DFT results

compound, space group, system, method, result, experiment
HfInNTi, "P6_3mc, No. 186", no spin, r²SCAN, formation energy per atom -1.2 eV atom⁻¹, -
Sr2GaSbO6, R-3, -, HSE06, calculated band gap 3.2 eV, "Sr2GaSbO6 (I4/m): band gap 3.52 eV (powder, 295 K, diffuse reflectance)"
K2O11Ta4, "R-3c, No. 167", -, r²SCANh, ε(0) 44, -
Bi3OSr5, "Pnma, No. 62", -, r²SCAN+rVV10, K0 34 GPa, -
Fe5Mn, "Cmmm, No. 65", -, r²SCAN, largest atomic magnetic moment 3.45 Bohr magnetons; saturation magnetic polarisation Js 2.68 T; magnitude of the spin polarization at the Fermi level 67 %; energy advantage of parallel spin alignment over the best alternative arrangement 25 meV per magnetic atom, -
C3Hf2V2, "C2/m, No. 12", -, r²SCAN, mean atomic volume 12 Å³ per atom, -
Cs2GeSe3, "C2/m, No. 12", -, r²SCAN+rVV10, calculated band gap 2.0 eV, -
Nb2Cr2C3, C2/m, (201) surface, r²SCAN, E_vac − EF 3.9 eV, -
Hf6NZr3, "Cmc2_1, No. 36", (010) surface plane, r²SCAN, E_vac − EF 3.7 eV, -
SSc4, "R-3m, No. 166", -, r²SCAN, mean atomic volume 23 Å³ per atom, -
BaCu2O4Sr, "P4/mmm, No. 123", -, Boltzmann equation in r²SCAN+U, "κC/(κP + κC) at T = 300 K (r2SCAN+U phonon BTE) 4.03 %; mean relative phonon linewidth at 300 K (BTE, r2SCAN+U) 2.77 %", -
Cu2S2SiTe2Zn, "C2, No. 5", (001) surface plane, r²SCAN, surface energy per unit area 0.4 J/m2, -
half-Heusler titanium cobalt antimonide, -, -, r²SCAN, "lattice thermal conductivity along the a axis at 300 K from the Boltzmann transport equation with r2SCAN 24.97 W m⁻¹ K⁻¹; lattice thermal conductivity along the b axis at 300 K (BTE, r2SCAN) 24.97 W m⁻¹ K⁻¹; c-axis phonon thermal conductivity κph at T = 300 K (Boltzmann transport equation, r²SCAN meta-GGA) 24.97 W m⁻¹ K⁻¹; phonon mean free path at 50% cumulative lattice thermal conductivity at 300 K (BTE, r2SCAN) 88.6 nm; lattice contribution to the thermal conductivity at 300 K (directional average, single isotope per element, r2SCAN + BTE) 25.54 W m⁻¹ K⁻¹; four-phonon contribution to the total scattering rate of heat-carrying phonons at 300 K (BTE, r2SCAN) 3.0 %", thermal conductivity 25 W/(m K) (300 K)
BiAuSe, Pca21, -, r²SCAN+D4, elastic shear modulus 12 GPa; E-modulus 33 GPa, -
CaIn2P2, "P6_3/mmc, No. 194", "temperature: 600, bands: hse06, carriers: holes, doping: 19", "strained cells' levels (r²SCAN, without spin-orbit coupling)", hole deformation potential Ξh 3.9 eV, -
GST-415 (Ge4SbTe5), "Immm, No. 71", -, r²SCAN+rVV10, mean atomic volume 27 Å³ per atom, -
CdGeIn2N4, "I-42m, No. 121", -, HSE06+D3, net magnetization 0.0 μB/atom, -
Al2TeSe4, I4/m, -, Boltzmann equation in r²SCAN, "fractional contribution of intermode tunnelling to κph at T = 300 K from the phonon Boltzmann equation in r2SCAN 2.09 %; κL,max/κL,min at 300 K (r2SCAN, BTE) 1.65; worst-direction phonon thermal conductivity kph at 300 K (Boltzmann transport, r2SCAN) 3.61 W m⁻¹ K⁻¹; average phonon linewidth-to-frequency ratio at 300 K from the Boltzmann transport equation with r2SCAN 1.35 %; average κL at 300 K (BTE, r2SCAN) 4.39 W m⁻¹ K⁻¹", -
Ag6InMg2, "P4_2/mnm, No. 136", -, GGA-PBEsol, K0 92 GPa, -
CuMo2O7, "P2/c, No. 13", -, r²SCAN+U, calculated min. direct gap 2.26 eV; calculated energy gap including spin-orbit interaction 2.24 eV, -
Li5MgIn2, R-3m, -, "r²SCAN, from the Fermi surface", direction-averaged plasma frequency 6.46 eV, -
AgBiPd3, "Cm, No. 8", -, "Meep, on r²SCAN+rVV10", dense-line contrast of the mask 95.5 %; two-pitch best-focus delta of the mask 8.6 nm, -
IrO6Sr4, "R-3c, No. 167", -, "HSE06 with independent particles, at long wavelengths", "HSE06 independent-particle birefringence in the long-wavelength limit 0.122; n(0) (HSE06, IPA) 2.08", -
alpha-cobalt metavanadate, "C2/m, No. 12", -, harmonic phonons in HSE06 (with PBEsol+U's Born charges), "HSE06 mean phonon frequency ⟨ω⟩ 406 cm-1; E_ZPE from HSE06 phonons 75.4 meV/atom; phonon ω_min over cell-doubling q (HSE06, < 0 if imaginary) 36 cm-1; highest phonon wavenumber from the HSE06 hybrid functional 1073 cm-1; ⟨F⟩_O (HSE06) 268 N/m; centroid of the O partial phonon DOS (HSE06) 444 cm-1", -
GaLaTe2, "Cmcm, No. 63", (101) surface plane, r²SCAN+rVV10, E_vac − EF 3.3 eV, -
strontium squarate (SrC4O4), "I4/mcm, No. 140", -, r²SCAN+rVV10, calculated min. direct gap 2.97 eV, -
BSe3Tl, "Cc, No. 9", -, "strained cells' levels (r²SCAN, without spin-orbit coupling)", hole deformation potential Ξh 0.8 eV, -
chalcopyrite As2BeGe, -, -, r²SCAN's bands fitted to HSE06's (with spin-orbit coupling), bandgap of the input band structure (HSE06 with SOC) 1.17 eV, -
NiTiF6, R-3, -, r²SCAN, ρ 3.65 g/cc; E_compound − E_competing phases -44 meV/atom; cohesive energy 4.96 eV atom⁻¹, -
Ba5Bi3, "P6_3/mcm, No. 193", -, r²SCAN+rVV10, calculated band gap 0.1 eV, -
Be2SeTe, "I-42d, No. 122", -, phonons at Γ and the response to a field (r²SCAN+rVV10), ε_static as supplied to AMSET 7.9; effective polar optical phonon energy 66 meV, -
In4SbTe3, "I4/mmm, No. 139", -, r²SCAN+rVV10, net magnetization 0.0 μB/atom, -